Calculated properties

| compound | space group | case | functional | result | experiment |
|---|---|---|---|---|---|
| NaPbBiCl6 | P-6 | - | r2SCAN+rVV10 | computed direct gap Eg^dir 3.50 eV | - |
| Ca2Bi | I4/mmm | - | r2SCAN meta-GGA | magnetic moment per atom 0.00 μB/atom | - |
| BaZnOS | Cmcm | - | r2SCAN meta-GGA | E_form -2.06 eV/atom | - |
| KNaPbCl6 | P-31c, no. 163 | - | r2SCAN+rVV10 | average potential for lithium uptake down to 1.5 V 3.05 V; specific capacity for lithium down to 1.5 V 222 mAh/g; ΔV/V (Li half-cell, discharged to 1.5 V) -1 % | - |
| manganese molybdate | I4_1md, no. 109 | - | r2SCAN+U | magnetic moment per atom 0.83 μB/atom | - |
| NaV2F6 | C2/m | - | PBE+U | crystallographic density Dx 3.21 g/cm3 | - |
| Ca3Ni9Zn4In2 | Cmmm, no. 65 | - | r2SCAN meta-GGA | magnetic moment per atom 0.00 μB/atom | - |
| YMg2Be3Si3 | P-6m2, no. 187 | - | r2SCAN meta-GGA | E_form -0.22 eV/atom | - |
| Ta8V2W2O7 | Cmmm, no. 65 | - | GGA-PBE | magnetic moment per atom 0.00 μB/atom | - |
| V5Sb4 | I4/m, no. 87 | non-spin-polarized | r2SCAN meta-GGA | crystallographic density Dx 7.37 g/cm3; cohesive energy 3.89 eV/atom; density of states at the Fermi energy 0.738 per eV per atom | - |
| La4Sb3 | I-43d, no. 220 | - | GGA-PBE | mean atomic volume 32.7 A^3/atom | volume = 31.89 Å³/atom (diffraction) |
| CsAuBiAs | Cmc2_1, no. 36 | - | r2SCAN+rVV10 | compression modulus 23 GPa | - |
| HfTaSi | P4/nmm | - | GGA-PBE | magnetic moment per atom 0.00 μB/atom | - |
| Sr2ThO4 | Pbam, no. 55 | compare: mixture | PBE against the same mixture | energy above the competing phase assemblage with the Perdew-Burke-Ernzerhof functional 12 meV/atom | - |
| CaAl2O(BO3)2 | R32, no. 155 | - | HSE06 hybrid DFT | magnetic moment per atom 0.00 μB/atom | - |
| NaMg2Cd2P3 | R-3m, no. 166 | - | GGA-PBEsol | crystallographic density Dx 3.76 g/cm3 | - |